C10H24Ga2I6P2 (P-1): calculated and measured properties

Volume
- calculated, r2SCAN+rVV10: 14.56 Å³/atom
- experiment: 14.84 Å³/atom (120 K, diffraction)